{"compound": "CsAu(IO3)4", "space_group": "P-1", "measured": "CsAu(IO3)4 (C2): band gap 2.6 eV", "method": "GLLB-SC", "computed bandgap Eg from the GLLB-SC potential [eV]": 2.98}